When oP10-FeB4 is calculated with rev-vdW-DF2 (remark: doubtful: it includes the strain energy of another functional's geometry), the E_f is -0.19 eV atom⁻¹. We ran DFT (r2SCAN) on perovskite KMgF3 in #221 and found that its atomic volume is 12.5 Å^3/atom. In experiments on KMgF3 (Pm-3m), the volume is 12.70 Å³/atom (diffraction). When Mn1 Pd1 in #12 (pressure: 6 GPa) is calculated with DFT-PBE, the net spin moment is 0.00 Bohr magnetons per atom. We ran DFT (LDA) on Mo1 S1 Se3 Ta1 in #156 and found that its DOS within ~0.2 eV of E_F is 0.450 states/eV per atom. We ran DFT (r2SCAN) on Se3 W1 in #130 and found that its atomic volume is 30.0 Å^3/atom. When zinc blende GaAs in #216 is calculated with PBEsol+D3, the m_e* is 0.03 m0. Measurements on GaAs (F-43m) find an electron mass of 0.067 m_e (cubic, 300 K). We ran PET-OMat-S (machine-learned potential) on Co1 Mg1 O2 in #156 (remark: not the ground state) and found that its lowest ω_opt(Γ) (< 0 if imaginary) is 127.8 cm-1. When Te1 Y1 in #187 ((0001) in-plane biaxial strain of +0.75%) is calculated with DFT-PBE, the a-axis length is 4.133 Å, the unit-cell parameter c is 4.020 Å, the calculated density is 6.046 g cm⁻³, the average distance from each atom to its closest neighbor is 3.120 Å, the shortest Y–neighbor distance in the first coordination shell is 3.120 Å and the longest Y bond length in the first coordination shell is 3.120 Å. When Mn1 Se3 Sn1 in #146 is calculated with MACE-MPA-0 (machine-learned potential), the C44 is 11.39 GPa, the ν_H is 0.279, the longitudinal sound speed in the polycrystalline material is 3.119 km s⁻¹, the polycrystalline transverse sound velocity is 1.728 km s⁻¹ and the elastic-constant Debye temperature T_D is 196.4 K. When CuAu-ordered Ga2SbAs in #115 ((100) in-plane biaxial strain of +2.25%) is calculated with PET-OMAD-S+D3(BJ) (machine-learned potential), the strain energy is 9.440 meV atom⁻¹ and the avg. in-plane stress (+ = tension) is 2.636 GPa. When B20 CoSi in #198 ((001) in-plane biaxial strain of +1%) is calculated with PBEsol0, the computed smallest valence-to-conduction band gap at the same k-point is 0.802 eV. When BeCd3O4 in I-42m (on the lattice of BeZn3O4) is calculated with DFT-PBEsol, the computed smallest valence-to-conduction band gap at the same k-point is 0.517 eV. When Ge1 Lu2 Mn1 Te5 in #156 is calculated with rev-vdW-DF2, the net spin moment is 0.55 Bohr magnetons per atom. When Al1 B1 In2 O6 Zr1 in #160 is calculated with DFT (r2SCAN) (remark: doubtful: it includes the strain energy of another functional's geometry), the E_f is -2.37 eV atom⁻¹. We ran HSE06@PBE on Al3 As2 Ga3 P4 in #25 (+1% uniaxial deformation along [010]) and found that its computed bandgap energy is 2.06 eV. We ran HSE06@PBE on Ga2 S1 Se1 in #187 (ε = -2.4% along [1-100], all other strain components zero) and found that its computed smallest valence-to-conduction band gap at the same k-point is 2.029 eV. When Ge1 O8 Sn3 in #65 is calculated with HSE06@PBE, the computed bandgap energy is 2.68 eV. We ran WC on a sheet of TiSSe (on the lattice of SnSSe) and found that its computed smallest valence-to-conduction band gap at the same k-point is 0.355 eV. We ran DFT-PBEsol on Ag2 F6 In1 K1 in #225 (remark: doubtful) and found that its harmonic mean of the directional hole effective masses is 4.630 m0. We ran MACE-MPA-0 (machine-learned potential) on Hf1 O6 Sr2 Ti1 in #38 and found that its polycrystalline shear modulus in the Voigt-Reuss-Hill approximation is 78.71 GPa, its VRH Young's modulus is 197.5 GPa, its ν_H is 0.255, its longitudinal sound speed in the polycrystalline material is 6.237 km s⁻¹, its polycrystalline transverse sound velocity is 3.578 km s⁻¹ and its elastic-constant Debye temperature T_D is 497.7 K. We ran DFT-PBE on Co1 Cu3 in #47 and found that its atomic volume is 11.7 Å^3/atom. We ran PET-MAD-S 1.6 (machine-learned potential) on Ge1 Hf2 Si3 V2 in #6 and found that its polycrystalline shear modulus in the Voigt-Reuss-Hill approximation is 89.44 GPa, its VRH Young's modulus is 224.3 GPa, its ν_H is 0.254, its longitudinal sound speed in the polycrystalline material is 5.698 km s⁻¹, its polycrystalline transverse sound velocity is 3.273 km s⁻¹ and its elastic-constant Debye temperature T_D is 435.9 K. When Ge2 S5 Sc2 in #164 is calculated with rev-vdW-DF2, the computed smallest valence-to-conduction band gap at the same k-point is 0.915 eV. When N1 V4 in #221 is calculated with PET-MAD-S 1.6 (machine-learned potential), the bulk modulus is 209 GPa. We ran DFT-PBE on O2 V1 in #26 ((001) in-plane biaxial strain of +3%) (remark: not the ground state) and found that its longest V bond length in the first coordination shell is 2.078 Å and its (001) out-of-plane strain is -3.825 %. When Al2 As1 Sb1 in #160 ((0001) in-plane biaxial strain of -0.75%) is calculated with DFT (r2SCAN), the computed smallest valence-to-conduction band gap at the same k-point is 0.935 eV. When HfSSe in P3m1 is calculated with GW (G0W0 from PBE), the computed bandgap energy is 1.27 eV. When Ga1 In1 Se2 in #23 is calculated with DFT (r2SCAN) (remark: doubtful: it includes the strain energy of another functional's geometry), the E_f is -0.51 eV atom⁻¹. We ran DFT-PBE on As1 Ga4 P2 Sb1 in #38 (+1.5% uniaxial deformation along [100]) and found that its strain energy is 1.633 meV atom⁻¹ and its uniaxial stress σ (positive in tension) is 1.477 GPa. When Mg1 Te3 Zn2 in #156 is calculated with HSE06@PBE, the computed bandgap energy is 1.97 eV. We ran DFT-PBE on Fe6Co6PtNi in P4mm (+1% biaxial strain in the (100) plane) and found that its unit-cell parameter c is 20.50 Å, its calculated density is 9.413 g cm⁻³, its average distance from each atom to its closest neighbor is 2.461 Å, its shortest Ni–neighbor distance in the first coordination shell is 2.477 Å, its longest Ni bond length in the first coordination shell is 2.484 Å and its (100) out-of-plane strain is -1.312 %. When alpha-NaOH in Cmcm (-1.5% uniaxial strain along [100]) is calculated with LAK, the computed bandgap energy is 3.69 eV.